At the PET-OMAD-S (machine-learned potential) level, SrPdO$_3$ (C2/m) (-1% biaxial strain in the (010) plane) shows a cell volume per atom of 13.2 A^3/atom.
According to hybrid DFT (HSE06), AgGaCl$_3$Br (P1) (+2% uniaxial strain along [100]) has a calculated E$_{gap}$ of 4.65 eV.
At the DFT (r2SCAN) level, BaTa2F6 (P-31m) (remark: without LO-TO splitting) shows a top zone-centre optical mode of 506 cm-1.
At the DFT (PBEsol) level, SrCaGe$_2$Se$_4$ (P2/m) (+1.2% biaxial strain in the (001) plane) (remark: without LO-TO splitting) shows a top zone-centre optical mode of 202 cm-1.
At the DFT-LDA level, MgCu$_4$Al (F$\bar{4}$3m) shows a density of states within about 0.2 eV of the Fermi energy of 0.460 states/eV per atom.
According to DFT (r2SCAN), ZrPd$_2$Au (I4/mmm) has a unit cell dimension a of 4.062 angstrom, a c-axis lattice parameter of 8.102 angstrom, a D$_{calc}$ of 12.45 g/cm^3, a ⟨d$_{NN}$⟩ of 2.868 angstrom, a minimum first-shell distance around Pd of 2.868 angstrom and a distance from palladium to the furthest atom in its first coordination sphere of 2.872 angstrom.
At the GAM level, δ-AuSn (+1% uniaxial strain along [0001]) shows a lowest zone-center optical phonon frequency (negative if imaginary) of 48.62 cm-1.
At the DFT-LDA level, Sr$_2$CaSbBr$_2$Cl (P4/mmm) (remark: doubtful: it includes the strain energy of another functional's geometry) shows an enthalpy of mixing ΔH$_{mix}$ from the P4/mmm end members Sr$_2$CaSbBr$_3$ and Sr$_2$CaSbCl$_3$ of 1.217 meV per atom.
At the hybrid DFT (HSE06) level, MgNi$_2$Al (P4/mmm) (on the lattice of MgPt2Al) shows a calculated E$_{gap}$ of 0.00 eV.
Experimentally, HfO2 (phase not stated) has a formation enthalpy of -1113.7 kJ/mol. At the MACE-MPA-0 (machine-learned potential) level, orthorhombic-I HfO2 (Pbca) shows a formation enthalpy of -3.71 eV per atom.
According to DFT (r2SCAN), LaCo$_4$Al (Cmmm) has a unit cell dimension a of 5.076 angstrom, a b lattice parameter of 9.237 angstrom, a c-axis lattice parameter of 3.981 angstrom, a D$_{calc}$ of 7.146 g/cm^3, a ⟨d$_{NN}$⟩ of 2.519 angstrom and a mean nearest-neighbour (NN) distance of aluminum for a coordination number of 8 of 2.659 angstrom.
At the r2SCAN+rVV10 level, Mo$_2$IrNi (Pmmm) shows a density of states within about 0.2 eV of the Fermi energy of 0.693 states/eV per atom and a ⟨v$_F$⟩ of 3.954 10⁵ m/s.
At the optPBE-vdW level, Nb$_2$Ta$_2$CN$_3$ (P3m1) (on the lattice of Nb2Mo2CN3) shows a density of states within about 0.2 eV of the Fermi energy of 0.494 states/eV per atom.
In the lab, unstrained TaPd3 (I4/mmm) shows a volume of 15.01 Å³/atom (diffraction). According to hybrid DFT (HSE06), D022 TaPd$_3$ (I4/mmm) (+1.2% uniaxial strain along [100]) has a cell volume per atom of 15.1 A^3/atom.
According to PET-OMat-S (machine-learned potential), CaMg$_2$Al$_2$Se$_6$ (P1) has a K$_0$ of 30 GPa.
According to r2SCAN+D4, RbKNa$_2$MgZn$_3$P$_4$ (Cm) (remark: doubtful) has an orientationally averaged electronic relative permittivity ε$_r$,∞ of 7.013 and a static refractive index n(0) averaged over directions of 2.648.
At the evGW0@r2SCAN level, AgPO$_3$ (C2/m) (on the lattice of AgAsO3) shows a calculated smallest direct gap of 2.418 eV.
At the RS-DDH level, Y$_2$Ga$_2$AlN$_5$ (R$\bar{3}$m) shows a calculated smallest direct gap of 2.521 eV.
According to hybrid DFT (HSE06), InGa$_3$Al$_3$Sb$_7$ (R3m) has a calculated E$_{gap}$ of 0.66 eV.
At the DFT-LDA level, Hg2Cu3S3Te2 (R3m) shows a cell volume per atom of 22.0 A^3/atom.
At the PET-OMAD-S (machine-learned potential) level, PdTe$_2$Se$_3$ (Pm) shows a formation enthalpy of -0.18 eV per atom.
At the rSCAN level, BeZnGe$_2$N$_4$ (I$\bar{4}$) shows a calculated E$_{gap}$ of 2.95 eV.
According to r2SCAN+rVV10, L10 NiPd (P4/mmm) has a magnetic moment of 0.60 Bohr magnetons per atom.
According to PET-MAD-S 1.6 (machine-learned potential), Au$_4$In$_2$Sn$_3$BiSb$_2$ (I$\bar{4}$2m) has a cell volume per atom of 25.8 A^3/atom.
According to DFT (PBEsol), TiTaIr2 (Pm) (remark: without LO-TO splitting) has a top zone-centre optical mode of 237 cm-1.
According to r2SCAN+D4, MgZn$_3$S$_3$Te (Pmn2$_1$) has an effective mass of electrons of 0.20 m_e.
At the DFT (r2SCAN) level, BaIrRhC$_2$ (I$\bar{4}$m2) (on the lattice of BaIrRhB2) shows a ⟨d$_{NN}$⟩ of 2.409 angstrom and a mean distance d$_{avg}$ of the 4 nearest atoms from the C site of 2.163 angstrom.
According to AM05, La2CoAg3Si4 (C222) (remark: not the ground state; doubtful: it includes the strain energy of another functional's geometry) has an enthalpy of mixing ΔH$_{mix}$ from the I4/mmm end members LaAg$_2$Si$_2$ and LaCo$_2$Si$_2$ of 64.24 meV per atom.
According to hybrid DFT (HSE06), Al2CN2O2 (P63/mmc) has a calculated E$_{gap}$ of 4.24 eV.
At the DFT-LDA level, GeH (R-3m) (remark: doubtful: it relaxed to a cell whose proportions differ from the given one's by over 8%) shows a cell volume per atom of 14.3 A^3/atom.
According to MACE-MPA-0 (machine-learned potential), CsKLi$_2$O$_2$ (Cm) (on the lattice of CsKIn2O2) (remark: without LO-TO splitting) has a top zone-centre optical mode of 496 cm-1.
According to r2SCAN+D3(BJ), K$_2$HOCl (P2$_1$/m) (remark: doubtful: it includes the strain energy of another functional's geometry) has a formation enthalpy of -1.80 eV per atom.